formula, symmetry, system, observed, method, remark, volume [Å³/atom]
NiCrF5, C2/c, -, -, r2SCAN, -, 12.1
Bi6Se5, "C2/m, no. 12", -, -, PBEsol, -, 27.9
ZnAu2SiSe2Te2, "C2, no. 5", -, -, PBEsol, -, 25.8
Al6Si5, "R-3c, no. 167", -, -, PBEsol, -, 19.0
ScInTe2, P-3m1, -, -, PBEsol, -, 29.7
Mn7Ni, Pmmm, +1.5% biaxial strain in the (001) plane, -, PBEsol, doubtful, 10.7
strontium metasilicate (SrSiO3), "Pm-3m, no. 221", "(001) biaxial strain, ε = -1.5%", "unstrained SrSiO3 (C2/c): volume = 14.92 Å³/atom (293 K, diffraction)", HSE06, -, 9.6
Rb2CuMnCl6, P-3m1, -, -, PBEsol, doubtful, 24.2
cesium lead iodide (CsPbI3), "Cmcm, no. 63", -, "CsPbI3 (Pnma): volume = 47.46 Å³/atom (295 K, diffraction)", r2SCAN, -, 47.0
Nb7C2N5, "Immm, no. 71", "Immm site ordering, fraction of unlike pairs = 43%", -, r2SCAN, -, 10.9
NiTi2As, "P21/m, no. 11", -, -, MACE-MPA-0 (machine-learned potential), -, 14.8
L12 Pd3Ti, -, "(111) biaxial strain, ε = -1%", unstrained Pd3Ti (Pm-3m): volume = 13.94 Å³/atom (diffraction), LDA, -, 13.9
In4NSb3, "Pmm2, no. 25", -, -, PET-MAD-S 1.6 (machine-learned potential), -, 28.9
Ba3CaO4, Cmmm, -, -, HSE06, -, 19.3
Ir2Sc4Cd, "R-3m, no. 166", -, -, HSE06, -, 19.8
ordered Zn0.75Cd0.25Se, "Cm, no. 8", -, -, Stillinger-Weber (force field), -, 23.9